DFT results

crystal, space group, case, functional, remark, result, expt.
K3Sr2Bi3Se8, R-3m, -, r2SCAN+rVV10, -, average volume per atom 30.0 Å³ per atom, -
CsCoF4, P4/mmm, -, r2SCAN+rVV10, -, magnetic moment per atom 0.00 μ_B/atom, -
BeCr12GeO21, R3, -, DFT-HSE06, -, theoretical E_g 4.05 eV, -
SrTiF5, P212121, -, DFT-r2SCAN, -, average volume per atom 13.7 Å³ per atom, -
KMgAlH6, P312, -, DFT-HSE06, -, theoretical minimum direct band gap 4.16 eV; density 1.35 g/cc; energy above the convex hull of competing phases 15 meV/atom, -
CsBr2F, P4/mmm, -, r2SCAN+rVV10, -, density 4.03 g/cc; energy above the convex hull of competing phases -6 meV/atom; cohesive energy E_c 2.67 eV per atom, -
Lu10O11(SeO3)4, Aea2, -, DFT-PBEsol, -, average volume per atom 13.7 Å³ per atom, -
Pb5S2I6, C2/m, -, DFT-PBE, -, ΔH_f -0.61 eV per atom, -
Ni(CN)2, C2/m, -, DFT-r2SCAN, -, density 2.42 g/cc; energy above the convex hull of competing phases 299 meV/atom; cohesive energy E_c 5.60 eV per atom, Ni(CN)2 (tetragonal): density = 2.393 g/cm³
Co5S4Br2, P-4m2, transition: Néel, r2SCAN+rVV10 fit to orders, -, paramagnetic Curie temperature θ_p by total-energy mapping of magnetic orders -989 K, -
BaPb2TeO6, R3, -, r2SCANh, -, ΔH_f -1.65 eV per atom, -
NaYI2F2, Pmma, -, HSE06+D3, -, magnetic moment per atom 0.00 μ_B/atom, -
TaWS4, Pmma, -, r2SCAN+rVV10, -, density 7.24 g/cc; energy above the convex hull of competing phases 13 meV/atom; cohesive energy E_c 5.89 eV per atom; D(E_F) 0.35 per eV per atom, -
V3Fe4Sn, I4/mmm, -, DFT-r2SCAN, -, magnetic moment per atom 0.57 μ_B/atom, -
GaSiSe, R-3m, -, r2SCAN+rVV10, -, density 4.00 g/cc; energy above the convex hull of competing phases 16 meV/atom; cohesive energy E_c 3.95 eV per atom, -
MgVO3, Cmcm, kelvin: 600, "PBEsol+DMFT on the frontier bands at 600 K, paramagnetic", -, PM-phase bandgap E_g with the frontier bands treated in DMFT 3.9 eV; paramagnetic-state persistent on-site moment (one Cartesian component) from dynamical mean-field theory on the frontier bands 1 μ_B; single-axis instantaneous local moment (frontier-band DMFT) 1 μ_B, -
Cs2Ta3I6Cl3, C2/m, -, rev-vdW-DF2, -, ΔH_f -1.03 eV per atom, -
Ba2Ru3In, R-3m, -, DFT-r2SCAN, the magnetic order is undecided, maximum local moment m_max 1.09 μ_B; spontaneous magnetization 0.26 T; abs(P(E_F)) 37 %; magnetic energy difference ΔE = E_other − E_FM (lowest-energy other order) 2.1 meV per magnetic atom, -
Ta2Co5BeB2, P4/mbm, -, DFT-PBE, -, average volume per atom 10.5 Å³ per atom, -
KCrBr3, Cc, -, "a learned potential, which relaxed it where DFT didn't", -, MLIP-relaxed volume 29.07 Å³ per atom; formation energy of the structure optimised solely with a machine-learnt potential -1.371 eV per atom; energy above hull after MLIP-only relaxation 20 meV/atom, -
NaMn(CN)3, R-3, -, DFT-r2SCAN, -, average volume per atom 14.4 Å³ per atom, "volume = 15.21 Å³/atom (300 K, diffraction)"
Li6NbPS8, F-43m, -, DFT-r2SCAN, -, magnetic moment per atom 0.00 μ_B/atom, -
Ti2SiO6, P42/mnm, -, DFT-PBE, -, average volume per atom 9.8 Å³ per atom, -
TlBCl4, I-42m, -, DFT-r2SCAN, -, theoretical E_g 5.20 eV, -